We ran r2SCAN+U+rVV10 on Na$_2$NiO$_2$ [Cmc2$_1$] and found that its bulk modulus K is 86 GPa. We ran r2SCAN on As$_4$FeNi [P2$_1$/c] and found that its magnetization M is 0.00 Bohr magnetons per atom. We ran r2SCAN on the AgSn$_4$ (010) surface [Ccce] and found that its surface energy per unit area is 0.33 J m⁻². When O$_3$Sc$_2$ [R$\bar{3}$c] is calculated with PBE0, the volume is 11.6 Å³ per atom. Experimentally, O3Sc2 (Ia-3) has a volume of 11.96 Å³/atom (diffraction).